Simulation summary

the Hf-Fe-Ir-Zn compound HfFeIrZn [F-43m, cubic] (at the lattice parameters of TiFeIrZn) was studied in r²SCAN, where its calculated band gap equals 0.00 eV.

wurtzite beryllium telluride (under biaxial strain of +1.5% in the (11-20) plane) was studied in DD-RSH-CAM, where its calculated band gap equals 3.02 eV. Experimentally, unstrained BeTe (F-43m) has a band gap of 2.8 eV (indirect).

Within optB88-vdW+U, strontium titanate (SrTiO₃) [R-3, rhombohedral] is found to have a calculated band gap of 4.05 eV. Experimentally, SrTiO3 (perovskite, Pm-3m) has a band gap of 3.25 eV (ellipsometry).

ordered Mg₀.₂₅Hg₀.₇₅S [I-42m, tetragonal] was studied in PBEsol, where its calculated band gap equals 0.36 eV.